Heusler SnNbNi2 | LAK | lattice constant a 6.250 Å [expt.: a = 6.162 Å (AlCu2Mn type, powder)]
NaB15 (No. 74) | r2SCAN-L | calculated band gap 0.00 eV
C15 Rh2La | DFT (r2SCAN) | formation energy -0.73 eV/atom
cubic TiSrO3 (No. 221) | RPBE (remark: of the electrons alone, at long wavelengths) | refractive index 2.51 | birefringence 0.000 [expt.: refractive index = 2.38 (cubic, at 656.3 nm); TiSrO3 (phase not stated): size of the birefringence = 0.001 (single crystal, 99% 18O-substituted, ferroelectric, approximate low-temperature maximum, zero field, rotating analyzer)]
Zn2MoO7Te (No. 4), using the r²SCAN-relaxed structure | G0W0 from r2SCAN, plus r2SCAN's shift by spin-orbit coupling | calculated band gap 5.77 eV
paraelectric SbSI | HSE06+D3 (remark: of the electrons alone, at long wavelengths) | refractive index 3.11 | birefringence 0.849 [expt.: SbSI (phase not stated): refractive index = 2.7 (least principal value)]
Bi2Cs3I6Cl3 (No. 164) | revPBE (remark: it relaxed far from the starting structure) | calculated least direct gap 2.41 eV [expt.: band gap = 2.07 eV]
tolbachite (CuCl2) (No. 12) | DFT (LDA) | spin moment of Cu 0.00 μB [expt.: ordered moment = 0.5 μB (for Cu, at 2 K, by neutron diffraction, on a powder)]
α-Na2B4O7 (P-1) | B3LYP | volume 11.8 Å³/atom [expt.: volume = 11.34 Å³/atom (298 K, diffraction)]
ZnY2BaO5 (No. 62) | BLYP | formation energy -2.98 eV/atom
Ni3S2 (No. 155) | vdW-DF-cx | lattice constant a 5.667 Å | lattice constant c 7.010 Å [expt.: a = 5.746, c = 7.134 Å (heazelwoodite, rhombohedral)]
CeTl2P2S7 (No. 14), geometry from r2SCAN plus rVV10 nonlocal correlation | PBE0 | calculated band gap 3.82 eV
alpha-MoO3 (No. 62) | LAK | formation energy -2.14 eV/atom [expt.: formation enthalpy = -745.17 kJ/mol (orthorhombic, 298.15 K, combustion calorimetry)]
perovskite FeYO3 | DFT (LDA) | lattice constant a 5.427 Å | lattice constant b 7.227 Å | lattice constant c 5.002 Å [expt.: a = 5.588, b = 7.595, c = 5.274 Å (diffraction, on the paper's own axes)]
CsCl-type AlFe | rev-vdW-DF2 | elastic constant C33 267 GPa | elastic constant C44 143 GPa | elastic constant C66 143 GPa
TaCl4 (No. 12) | DFT (LDA) | lattice constant a 11.387 Å | lattice constant b 6.652 Å | lattice constant c 8.001 Å | cell angle β 131.92 degrees [expt.: a = 11.898, b = 6.775, c = 8.145 Å (diffraction cell quoted from ICSD 402406, on the paper's own axes)]
Fe3Al2Si4 (Cmcm) | DFT-PBE | formation energy -0.43 eV/atom
rutile (TiO2) | DFT-PBEsol | calculated least direct gap 1.87 eV [expt.: smallest direct gap = 3.2 eV (rutile)]
normal spinel Al2MgO4 | revPBE+D3 | isotropic shear modulus 97.1 GPa | isotropic Young's modulus 249 GPa | isotropic Poisson's ratio 0.280 | elastic constant C11 260 GPa | elastic constant C12 152 GPa | elastic constant C13 152 GPa [expt.: shear modulus = 107 GPa (cubic, polycrystal, 293 K), Young's modulus = 280 GPa (ceramic, 298 K, extrapolated to zero porosity), Poisson's ratio = 0.26 (spinel, polycrystal, 293 K), C11 = 282 GPa (spinel, 298 K), C12 = 153.72 GPa (spinel, single crystal, 298 K)]
RhSi (No. 14) | optB88-vdW | volume 13.7 Å³/atom [expt.: volume = 13.04 Å³/atom (diffraction)]
MnBaF4 (No. 36) | revTPSS | lattice constant a 4.243 Å | lattice constant b 15.228 Å | lattice constant c 5.998 Å [expt.: a = 4.237, b = 15.17, c = 6.021 Å (296 K, diffraction, on the paper's own axes)]
SnVRh2 (No. 139) | DFT-PBE | lattice constant a 4.081 Å [expt.: a = 4.062, c = 7.291 Å (diffraction)]
Nb2Rb3AsSe11 (No. 9) | revPBE | calculated band gap 1.26 eV
double perovskite TaAlCa2O6 | BLYP | calculated least direct gap 4.28 eV
α-FeP4 (P21/c) | revPBE+D3 | formation energy -0.52 eV/atom
ThO2 (No. 225) | RPBE | isotropic shear modulus 81.7 GPa | isotropic Young's modulus 212 GPa | isotropic Poisson's ratio 0.300 | elastic constant C11 339 GPa | elastic constant C12 96.1 GPa | elastic constant C13 96.1 GPa [expt.: shear modulus = 97.2 GPa (298 K, isotropic average from single-crystal elastic constants), Young's modulus = 241 GPa (fluorite, listed only as modulus), Poisson's ratio = 0.297 (polycrystal, 298 K, resonance), C11 = 367 GPa (fluorite, single crystal), C12 = 106 GPa (fluorite, single crystal, 300 K, ultrasonic pulse-echo)]
C14 Laves phase Fe2Nb | rVV10 | volume 13.1 Å³/atom
chalcopyrite GaAgSe2 | HSEsol | lattice constant a 5.941 Å | lattice constant c 10.950 Å [expt.: a = 5.992, c = 10.883 Å (diffraction)]
ZrAu2 (I4/mmm) | r2SCAN+D4 | formation energy -0.63 eV/atom
cubic BaZrO3 (Pm-3m) | HSE06+D3 | calculated least direct gap 5.02 eV [expt.: smallest direct gap = 4.86 eV (cubic perovskite, UV-visible transmittance)]
MnNa2Ge2Se6 (No. 140), geometry from r2SCAN plus rVV10 nonlocal correlation | hybrid DFT (HSE06) | calculated least direct gap 2.39 eV
Ta4Ba5O15 (No. 164) | HSE06+D3 | lattice constant a 5.740 Å | lattice constant c 11.707 Å [expt.: a = 5.776, c = 11.82 Å (5H)]